HSE06@PBE predicts that S1 Se1 W1 (P-3m1) (ε_biax = -1.5% in the (0001) plane) has a calculated min. direct gap of 2.480 eV. When S1 Se1 W1 (alloy, P63/mmc) is measured, the optical gap is 1.77 eV (1 layer, micro-photoluminescence peak).